Computed values

Q: What does DFT (r2SCAN) give for a sheet of SnGe3O4?
A: The hole effective mass (harmonic mean over directions) is 1.135 m₀.

Task: estimate the DFT (LDA) result for a 2D slab of 1T-HfS2 [P-3m1, #164] (2 layers).
Answer: hole effective mass (harmonic mean over directions) 0.241 m₀

Q: What does LDA (VWN) give for tungstenite (WS2) [P63/mmc, #194]?
A: The hole effective mass (harmonic mean over directions) is 0.684 m₀.
In experiments on WS2 (single-layer 2H, P63/mmc), the hole mass is 0.45 m_e (monolayer, doped, 85 K, ARPES).

Task: estimate the PBE+D3(BJ) result for a 2D slab of Zn2PI [R3m, #160] (4 layers).
Answer: hole effective mass (harmonic mean over directions) 0.177 m₀